[DFT (PBE)] cubic indium monoarsenide (F-43m, #216), -2.4% biaxial (001) strain at constant perpendicular cell length (remark: without LO-TO splitting): highest phonon wavenumber at q = 0 (without LO–TO splitting) = 212 cm-1; vs observed: unstrained InAs (F-43m): highest zone-centre phonon = 215 cm⁻¹ (polycrystal, far-infrared reflectivity)
[optB88-vdW] SiO2 (Pna21), +1.6% uniaxial strain along [001]: computed smallest valence-to-conduction band gap at the same k-point = 5.929 eV; vs observed: unstrained SiO2 (P42/mnm): optical gap = 8.75 eV (single crystal, 290 K, optical absorption threshold)